Computed values

| Crystal | Symmetry | Case | Method | Remark | Result | experiment |
|---|---|---|---|---|---|---|
| Hf3Pd2CuZn3 | P-62m | - | PET-OMat-S (machine-learned potential) | - | arithmetic mean of the Voigt and Reuss shear moduli 46.26 GPa; aggregate Young's modulus Y (VRH) 123.3 GPa; elastic stiffness c11 183.4 GPa; elastic stiffness c12 87.16 GPa; elastic stiffness c13 107.7 GPa; elastic stiffness c33 140.2 GPa | - |
| Pd7SnP2 | Fmmm | (110) surface, 5.9 Å film | PBEsol | - | surface energy γ 1.33 J m-2 | - |
| antifluorite Li2O | - | Se substituting for Li, 1 in every 16 substituted | LDA | doubtful: the moment doesn't fit the electron count, so bands are partly filled on this k-mesh | theoretical widest band gap in the vicinity of the Fermi level 2.289 eV; theoretical electronic gap between occupied and empty levels 0.000 eV | undoped Li2O (Fm-3m): optical gap 6.6 eV (optical absorption) |
| HfTa2Nb2C5 | C2/m | (100) surface, 10.6 Å film | HSE06 | doubtful: it includes the strain energy of another functional's geometry | surface energy γ 2.44 J m-2 | - |